Task: estimate the r²SCAN result for Al$_5$Ni$_3$IrRu (space group P1, triclinic).
Answer: lattice constant a 3.978 angstrom, cell parameter along the b axis 6.047 angstrom, lattice constant c 6.567 angstrom, calculated density 7.444 g/cm3 and mean nearest-neighbour distance 2.435 angstrom

Q: What does HSE give for AlCd$_2$AgSe$_4$ (space group P1, triclinic)?
A: The computed VBM–CBM gap is 1.23 eV.

Q: What does GGA-PBEsol give for Co$_8$WNb$_2$Ta (space group P3m1, trigonal)?
A: The formation enthalpy is -0.17 eV atom⁻¹.

Task: estimate the MS-PBEl result for TiZrMg$_2$N$_4$ (space group P2/m, monoclinic).
Answer: directional harmonic mean hole mass ⟨1/m$_h$*⟩⁻¹ 0.456 m0

Q: What does PET-MAD-S 1.6 (machine-learned potential) give for Sr$_2$Ba$_2$Mg$_2$P$_2$BiSb (space group Cm, monoclinic)?
A: The min. optical phonon freq. at Γ (imag. as negative) is 44.27 cm^-1.

Q: What does HSE give for AlPt$_2$Mn (space group Cmmm, orthorhombic) (+3% isotropic strain within the (010) plane) (remark: not the ground state)?
A: The density of states within about 0.2 eV of the Fermi energy is 0.255 states/eV per atom, the degree of spin polarisation around E$_F$ is 16.27 % and the maximum spin magnetic moment on a single atom is 4.343 μB.

Task: estimate the GGA-PBEsol result for In$_2$CuAuO$_2$Se$_2$ (space group P-4m2, tetragonal).
Answer: density of states within about 0.2 eV of the Fermi energy 0.289 states/eV per atom

Task: estimate the HSE03 result for ZnNiCo$_2$Lu$_4$ (space group R-3m, rhombohedral).
Answer: density of states within about 0.2 eV of the Fermi energy 0.600 states/eV per atom

Task: estimate the GGA-PBEsol result for cubic perovskite TlNiF3 (space group Pm-3m) (-1% biaxial strain in the (110) plane).
Answer: energy difference ΔE with respect to the unstrained lattice 1.223 meV per atom and direction-averaged in-plane stress σ$_{ip}$ (positive for tension) -1.501 GPa

Q: What does BEEF-vdW give for MoTi$_5$CrN$_7$ (space group R3m, rhombohedral) (remark: doubtful: it includes the strain energy of another functional's geometry)?
A: The formation enthalpy is -1.24 eV atom⁻¹.

Q: What does vdW-DF-C09 give for 1T-TaSe$_2$?
A: The cell volume per atom is 21.6 A^3/atom.
In the lab, TaSe2 (P63/mmc) shows a volume of 21.75 Å³/atom (diffraction).

Q: What does r²SCAN give for Sn$_2$ZrHf$_2$S$_{10}$ (space group P-3m1, trigonal)?
A: The m$_e$* is 0.75 m0.

Task: estimate the LDA result for ZnPd$_4$Co (space group P4/mmm, tetragonal) (pressurized to 3 GPa).
Answer: cell volume per atom 13.1 A^3/atom

Task: estimate the vdW-DF-cx result for ScY$_2$LaP$_4$ (space group Imma, orthorhombic) (Imma-ordered, unlike-pair fraction 62%) (remark: doubtful: it includes the strain energy of another functional's geometry).
Answer: formation enthalpy -1.59 eV atom⁻¹

Task: estimate the vdW-DF-cx result for Ti$_4$C$_2$PSe (space group P-6m2, hexagonal).
Answer: density of states within about 0.2 eV of the Fermi energy 0.420 states/eV per atom

Task: estimate the HSE result for Na$_2$GeN$_2$ (space group C2/m, monoclinic).
Answer: computed VBM–CBM gap 1.51 eV